Simulation summary

According to HSE06 hybrid DFT, ZnTi₂N in #194 has an electronic density of states near the Fermi level (within about 0.2 eV) of 0.334 states/eV per atom. Measurements on Ni4Mo (I4/m) find a volume of 11.66 Å³/atom (diffraction). According to optB88-vdW, D1a Ni₄Mo has a volume of 11.6 Å^3/atom.